Simulation summary

When Au₂Sc (I4/mmm, tetragonal) is calculated with rev-vdW-DF2, the formation energy is -0.86 eV/atom. In the lab, it shows a formation enthalpy of -250.2 kJ/mol (high-temperature direct synthesis calorimetry). When inverse spinel magnesium indium sulfide (Imma, orthorhombic) is calculated with vdW-DF-cx, the unit-cell parameter a is 7.651 angstrom, the length of lattice vector b is 7.567 angstrom and the length of lattice vector c is 10.709 angstrom. When uranium diarsenide (UAs₂) (P4/nmm, tetragonal) is calculated with DFT-r2SCAN, the formation energy is -0.89 eV/atom. In the lab, it shows a formation enthalpy of -251 kJ/mol (298 K). We ran DFT-PBE on wurtzite-derived zinc silicon nitride and found that its V/N is 10.6 Å^3/atom. When Bi₂Ba₃TeO₉ (P3̄c1, trigonal) is calculated with DFT-r2SCAN, the formation energy is -2.11 eV/atom. When delta-NaAsSe₂ is calculated with r²SCAN0, the computed VBM–CBM gap is 2.56 eV. Experimentally, NaAsSe2 (gamma, monoclinic Pc) has a band gap of 1.87 eV (powder, 300 K, diffuse reflectance). When wurtzite CdS (P63mc) is calculated with rVV10, the aggregate shear modulus is 15.0 GPa, the isotropic Young's modulus is 41.4 GPa, the effective isotropic Poisson ratio is 0.375, the C11 is 76.2 GPa, the C12 is 47.6 GPa and the C13 is 40.7 GPa. Experiment gives CdS (P63mc) a shear modulus of 15 GPa (hexagonal, 293 K, polycrystal average from single-crystal data), a Young's modulus of 45 GPa, a Poisson's ratio of 0.38, a C11 of 87 GPa (hexagonal, single crystal, 298 K), a C12 of 52.1 GPa (hexagonal (6mm), single crystal) and a C13 of 51 GPa. When lutetium manganite (LuMnO₃) (P6₃cm, hexagonal) is calculated with PBE+U, the K_0 is 153 GPa.